First-principles data

| Compound | Symmetry | measured | Method | Remark | Result |
|---|---|---|---|---|---|
| pyrochlore Yb2Ti2O7 | - | a = 10.03 Å (cubic pyrochlore, 300 K, powder X-ray diffraction) | vdW-DF2 | - | lattice constant a 10.276 Å |
| C49 ZrSi2 | - | formation enthalpy = -159 kJ/mol (C49, 298 K) | SCAN | - | formation energy -0.64 eV/atom |
| SrTa2O6 | Pnma | - | r2SCAN | - | formation energy -3.30 eV/atom |
| magnetite (Fe3O4) | Fd-3m | ordered moment = 3.82 μB (for Fe, A site, polarized neutron diffraction) | optB88-vdW | - | spin moment of Fe 3.38 μB |
| B2 RuAl | Pm-3m | bulk modulus = 208 GPa | vdW-DF-cx | - | bulk modulus 218 GPa |
| θ-CuAl2 | I4/mcm | a = 6.06, c = 4.876 Å (powder XRD) | optB88-vdW | - | lattice constant a 6.088 Å; lattice constant c 4.845 Å |
| α-Nb2C | Pnma | - | r²SCAN+D3 | - | lattice constant a 10.929 Å; lattice constant b 3.080 Å; lattice constant c 4.955 Å |
| α-AgGaO2 | - | AgGaO2 (Pna21): band gap = 2.2 eV (powder) | HSE06 | - | calculated least direct gap 3.45 eV |
| Bi2Ge3O9 | P63/m | - | RPBE | - | formation energy -1.38 eV/atom |
| PtS | P42/mmc | band gap = 1.4 eV (powder, diffuse reflectance) | PBE0 | - | calculated least direct gap 2.54 eV |
| bcc V | - | - | revPBE+D3 | - | spin moment of V 0.00 μB |
| K2Si2O5 | Cc | formation enthalpy = -2508.7 kJ/mol (monoclinic, 298 K) | HSE06 | - | formation energy -2.61 eV/atom |
| cubic Laves phase LaRh2 | - | volume = 18.49 Å³/atom (diffraction) | revPBE+D3 | - | volume 18.1 Å³/atom |
| rhombohedral SbI3 | - | volume = 42.20 Å³/atom (diffraction) | optB86b-vdW | - | volume 40.9 Å³/atom |
| orthoferrite TmFeO3 | - | - | HSE06+D3 | 4f moments left out | spin moment of Fe 3.96 μB |
| RhPb | P6/mmm | a = 5.678, c = 4.428 Å (CoSn type, X-ray diffraction) | PBE | - | lattice constant a 5.752 Å; lattice constant c 4.519 Å |